Calculated properties

Within DFT-r2SCAN, Fe2MnAlO6 in P4/mmm (at 8 GPa) is found to have a net magnetization of 1.20 μB/atom. Nb3Mo3PtAl in R3 (+1% uniaxial strain along [0001]) was studied in DFT-r2SCAN, where its density of electronic states g(E) within roughly 0.2 eV on either side of the Fermi level equals 1.211 states/eV per atom. Within DFT-PBEsol, CuInSi2O6 in C2/c (remark: doubtful) is found to have a hole eff. mass (directional harmonic avg.) of 4.629 m_0. tetragonal Pb$_2$ZrHfO$_6$ in P4mm (in the Pb$_2$ZrTiO$_6$ lattice) was studied in DFT-PBE, where its mean NN distance equals 2.111 Å and its average distance from the Hf site to the atoms in its nearest-neighbour shell equals 1.955 Å. Within DFT-r2SCAN, B2 NiGa in Pm-3m (remark: doubtful) is found to have an elastic modulus C$_{11}$ of 199.8 GPa and a ν$_{VRH}$ of 0.370. Within DFT-PBEsol, HfZrGa6 in I4mm is found to have a D$_{calc}$ of 8.618 g/cm^3, a mean NN distance of 2.772 Å, a unit-cell edge length a of 3.920 Å, a length of lattice vector c of 17.26 Å and an average distance from the Ga site to its 12 nearest neighbors of 2.867 Å. bcc Fe in Im-3m was studied in revPBE, where its density of electronic states g(E) within roughly 0.2 eV on either side of the Fermi level equals 0.950 states/eV per atom, its mean Fermi velocity ⟨v$_F$⟩ equals 4.008 10⁵ m/s, its spin polarization near E$_F$ equals 47.90 % and its maximum spin magnetic moment on a single atom equals 2.218 μB. Measurements on Fe (Im-3m) find an ordered moment of 2.18 μB (for Fe, spin moment, 3d plus 4s, neutron diffraction). Within r2SCAN+rVV10, monoclinic W$_2$V$_2$S$_7$Se in Pm is found to have a density of electronic states g(E) within roughly 0.4 eV on either side of the Fermi level of 0.418 states/eV per atom. Within DFT-PBEsol, monoclinic ordered Si$_{1.5}$Ge$_{1.5}$N$_4$ in Cc (+3.6% [001]/[010] shear strain) (remark: doubtful) is found to have a hole eff. mass (directional harmonic avg.) of 1.487 m_0. tetragonal PbRu$_2$SnO$_6$ in P4/mmm was studied in DFT (LDA) (remark: doubtful), where its net magnetization equals 0.00 μB/atom. Mg3Zn4O7 in R3m was studied in SevenNet-l3i5 (machine-learned potential), where its elastic modulus C$_{44}$ equals 36.18 GPa, its ν$_{VRH}$ equals 0.348, its polycrystalline P-wave velocity equals 6.507 km s⁻¹, its polycrystalline shear wave velocity equals 3.138 km s⁻¹ and its Debye temperature from elastic constants equals 454.3 K. Within PET-OMAD-S (machine-learned potential), Sn2ZnS3 in P-3m1 is found to have a bulk modulus B of 68 GPa. 2H-WSe2 in P63/mmc (-1% biaxial strain in the (0001) plane) was studied in GFN1-xTB (tight binding), where its volume per atom equals 18.5 Å³ per atom. As measured, unstrained WSe2 (P63/mmc) has a volume of 20.15 Å³/atom (diffraction). Within PET-OMat-S (machine-learned potential), trigonal TiTa$_2$CN$_2$ in P-3m1 is found to have a bulk modulus B of 284 GPa. zinc-blende InP in F-43m (+0.5% isotropic strain within the (001) plane) was studied in PBEsol+D3(BJ), where its volume per atom equals 25.3 Å³ per atom. Measurements on unstrained InP (F-43m) find a volume of 25.27 Å³/atom (diffraction). Within DFT-PBE, rhombohedral Li$_4$Au$_2$GaPb in R3m (-3% isotropic strain within the (10-10) plane) is found to have a unit-cell edge length a of 4.637 Å, a length of lattice vector c of 22.17 Å, a D$_{calc}$ of 8.742 g/cm^3, a mean NN distance of 2.649 Å, a shortest Ga nearest-neighbour distance of 2.593 Å and a longest Ga bond length in the first coordination shell of 2.802 Å.